PBE predicts that K3ICl4 (P-3m1, #164) has a volume of 37 Å³ per atom.
anisotropic Eliashberg theory in r2SCAN predicts that HfZrCu (Ima2, #46) has a superconducting temperature by anisotropic Eliashberg theory in r2SCAN of 10.3 K.
PBEsol, of the electrons alone gives KBe2Br3Cl2 (C2) a refractive index of 1.730 and a birefringence of 0.019.
r2SCAN predicts that Ti2Mo2AlC3 MAX phase has a net magnetic moment of 0.0 μB per atom.
r2SCAN predicts that InTaN2 (I-42d) has a formation energy of -0.6 eV per atom.
r2SCAN+rVV10 predicts that BeSiF6 (R-3, #148) has a density of 3.51 g/cm³, an energy above competing phases of 72 meV/atom and a cohesive energy of 5.13 eV/atom.
PBEsol with the coupling to phonons predicts that Ac2Rh3Zn (R-3m, #166) has a Sommerfeld coefficient γ of 11.98 mJ/(mol K²).
the Bethe-Salpeter equation (on r2SCAN's bands) gives Zn(NH3)I (C2/m, #12) a binding energy of the lowest singlet exciton by the Bethe-Salpeter equation of 0.435 eV, a height of the first bright exciton above the lowest singlet of 0.000 meV and a height of the lowest singlet exciton above the lowest triplet of 564.1 meV.
r2SCAN gives CaN2 (I4/mmm, #139) a largest atomic moment of 0.25 μB, a magnetisation of 0.00 T, a size of the spin polarisation at Fermi level of 0.0 % and a lead of parallel spins over the best other order of -43 meV per magnetic atom.
mBJ gives rhombohedral As2Te3 a computed band gap in mBJ of 0.25 eV. Measurements on As2Te3 (amorphous) find an optical gap of 0.83 eV (298 K, Tauc gap).
r2SCAN gives BiAlO3 (R3m, #160) a largest coupling of a longitudinal thickness vibration of 36.1 %, a largest longitudinal piezoelectric strain coefficient of 89.6 pC/N, a largest longitudinal piezoelectric stress coefficient of 5.19 C/m², a largest longitudinal piezoelectric voltage coefficient of 112.0 mV m/N, a hydrostatic piezoelectric coefficient of 18.4 pC/N and a largest piezoelectric shear coefficient of 184.8 pC/N.
HSE06 predicts that ordered Cs0.2Na0.2Li0.6Cl (Pmc2_1, #26) has a computed band gap of 6.5 eV.
isotropic Eliashberg theory in PBEsol gives D03 LaMg3 a superconducting temperature by isotropic Eliashberg theory of 0.0 K.
r2SCAN+rVV10 gives Ag4VO4 (I-4) a net magnetic moment of 0.0 μB per atom.
r2SCAN predicts that HgIn2Se4 (I-42m, #121) has a volume of 29 Å³ per atom. When HgIn2Se4 (I-4) is measured, the volume is 28.00 Å³/atom (diffraction).
r2SCAN predicts that Sr2Rh2Ir3B4 (C2/m, #12) has a formation energy of -0.7 eV per atom.
r2SCAN predicts that Mn2AlH (I-4m2, #119) has a net magnetic moment of 0.0 μB per atom.
r2SCAN+rVV10 gives GeBrF (P2_12_12_1, #19) a density of 3.91 g/cm³, an energy above competing phases of 44 meV/atom and a cohesive energy of 3.49 eV/atom.
r2SCAN, averaged at 300 K predicts that CaYAlO4 (Cmcm) has a mean hole mass of 1.22 mₑ.
r2SCAN predicts that NaSr2Cu2I2 (P-6m2) has a volume of 31 Å³ per atom.
r2SCAN+D4 gives Hg2IF3 (Cm, #8) a net magnetic moment of 0.0 μB per atom.
DD-r2SCANH with spin-orbit coupling predicts that ordered Rb0.5Na0.5NbO3 (R3m, #160) has a computed band gap of 4.4 eV.
r2SCAN gives Ba4Pd3Si5 (P-6m2, #187) a spin polarisation of the current, negative for the minority spin of 0.0 %, a lowest plasma frequency of any direction of 1.08 eV, a highest plasma frequency of any direction of 2.50 eV, a resistivity times mean free path of 30.2 10⁻¹⁶ Ω m², a resistivity times mean free path, along the best axis of 23.7 10⁻¹⁶ Ω m² and a resistivity times mean free path, along the worst axis of 66.8 10⁻¹⁶ Ω m².
r2SCAN predicts that ordered MgSn0.5Ge0.5P2 (I-42m, #121) has a volume of 23 Å³ per atom.
r2SCAN+rVV10 predicts that Cd2P3Cl (C2/c) has a net magnetic moment of 0.0 μB per atom.
r2SCAN, for the best-conducting or the mean polarisation gives La4InAl3 (Amm2) (wavelength: 633, thickness: 10) an energy of the lowest plasmon for the best-conducting or the mean polarisation of 11.85 eV.
r2SCAN predicts that LiScSe2 (P3m1, #156) has a formation energy of -1.8 eV per atom.
derived from perturbation theory for the dielectric response (r2SCAN) gives Li3NbOCl5 (P2/m, #10) a largest principal refractive index of 2.07 and a largest principal Born charge of Nb of 10.04 e.
r2SCAN+rVV10 predicts that InGaHfS5 (P-3m1, #164) has a holes' distance to the next band at their edge of 0.44 eV, an electrons' least distance to the next band, among the states near their edge of 0.29 eV, a holes' least distance to the next band, among the states near their edge of 0.09 eV and a mean electron mass within the layers of 0.22 mₑ.
r2SCAN gives CaMg(TeO3)2 (P2_1/c, #14) a density of 5.09 g/cm³ and a cohesive energy of 4.51 eV/atom.
r2SCAN+rVV10 predicts that NaAlSeS (Ima2, #46) has a volume of 21 Å³ per atom.
r2SCAN+rVV10 predicts that Sc2NbCrC3 (Cmcm, #63) has a net magnetic moment of 0.0 μB per atom.